DFT results

- K3Na3Ni4O8 (P1): r2SCAN+U volume 15.1 Å³/atom
- BaCoN (Pnma): r2SCAN meta-GGA largest atomic moment 1.45 μB, magnetisation 0.00 T
- Tm(OH)2Cl (Pnma): r2SCAN+D4 formation energy -2.38 eV/atom
- alpha-GeTe (R3m): r2SCAN+rVV10 shear modulus 29 GPa, Young's modulus 68 GPa; vs experimental value: shear modulus 23.4 GPa (ultrasonic pulse-echo time of flight), Young's modulus 58.5 GPa (rhombohedral, ceramic, 300 K, derived from ultrasonic sound velocities)
- TiWGe2Si2 (F222): DFT (PBEsol) formation energy -0.36 eV/atom
- YSb3S6 (Pmn21): r2SCAN with the gap of HSE06, with independent particles highest principal refractive index at 1310 nm 3.15
- LiScAl2 (Fm-3m), (110) facet: r2SCAN+rVV10 work function 3.54 eV
- BaReOs3Si4 (Pm): r2SCAN meta-GGA net magnetic moment 0.00 μB/atom
- SbNOF6 (P-1): HSE06 hybrid DFT calculated band gap 5.16 eV
- ScZr2Ir2AgSnSb2 (Imm2): HSEsol net magnetic moment 0.00 μB/atom
- Y2NiBe2Si (Pmm2), spin-orbit: if heavy: anisotropic Eliashberg theory in r2SCAN superconducting temperature by anisotropic Eliashberg theory in r2SCAN, with any correction for spin-orbit coupling 0.9 K
- TaW3 (Fm-3m): r2SCAN meta-GGA ratio of the second-greatest to the greatest of the three principal plasma energies 1, share of sunlight that a flat surface absorbs 37 %, transmittance of daylight through a film 10 nm thick 22 %, plasmonic quality −ε1/ε2 at 633 nm 0.22, reflectance at 633 nm 59 %, contrast of the reflectance between polarisations at 633 nm 0 points
- MoRuB4 (Pmmn), (101) facet: r2SCAN meta-GGA work function 4.56 eV
- TiPd3 (P6_3/mmc): DFT (PBEsol) lowest plasma frequency of any direction 2.44 eV, highest plasma frequency of any direction 2.82 eV, plasma frequency along a 2.44 eV, plasma frequency along b 2.44 eV, plasma frequency along c 2.82 eV, root-mean-square Fermi velocity 2.64 10⁵ m/s
- FeCo2Ni3Pt3 (Pmmm): r2SCAN meta-GGA shear modulus 98 GPa, Young's modulus 256 GPa
- YSn2 (Cmcm): vdW-DF-cx formation energy -0.69 eV/atom; vs experimental value: formation enthalpy -194.5 kJ/mol (direct isoperibol calorimetry)
- Ti3Mn4Co5Ge4 (R3m): r2SCAN meta-GGA largest atomic moment 3.20 μB, magnetisation 0.30 T, size of the spin polarisation at Fermi level 100 %, lead of parallel spins over the best other order 24 meV per magnetic atom
- Ba4Ga2Bi3P3 (Ama2): r2SCAN+rVV10 net magnetic moment 0.00 μB/atom
- Cs3K3Pd2PtC6 (Cm), temperature: 300: r2SCAN meta-GGA lattice thermal conductivity in its best direction at 300 K by the Boltzmann equation in r2SCAN 4.86 W/(m K), mean lattice thermal conductivity with one isotope of each element at 300 K by the Boltzmann equation in r2SCAN 2.12 W/(m K), share of the heat-carrying phonons' scattering that is by four-phonon collisions at 300 K by the Boltzmann equation in r2SCAN 20.8 %, free path beyond which half of the heat is carried at 300 K by the Boltzmann equation in r2SCAN 7.7 nm, lattice thermal conductivity along a at 300 K by the Boltzmann equation in r2SCAN 1.73 W/(m K), lattice thermal conductivity along b at 300 K by the Boltzmann equation in r2SCAN 0.71 W/(m K)
- NaIn2S3 (Immm), (010) facet: r2SCAN+rVV10 surface energy 0.42 J/m2
- TeSeO4 (Cc), gap: HSE06, wavelength: 589, thickness: 500: r2SCAN+rVV10 with independent particles and HSE06's gap, at long wavelengths long-wave refractive index by independent particles 2.09, long-wave birefringence by independent particles 0.247
- NaNbTe2 (P63/mmc): HSE06 hybrid DFT calculated least direct gap 1.15 eV
- HgBSe (R-3m): r2SCAN+rVV10 spin polarisation of the current, negative for the minority spin 0.00 %, root-mean-square Fermi velocity 4.37 10⁵ m/s, lowest plasma frequency of any direction 0.57 eV, resistivity times mean free path 115.5 10⁻¹⁶ Ω m², resistivity times mean free path, along the best axis 82.6 10⁻¹⁶ Ω m², resistivity times mean free path, along the worst axis 562.4 10⁻¹⁶ Ω m²
- Zr2MnCo4SnSb2 (P3m1), pair: Sb Sn: a learned potential, in random cells that it relaxed and DFT didn't ordering energy by a learned potential, in cells that it relaxed and DFT didn't 14 meV per atom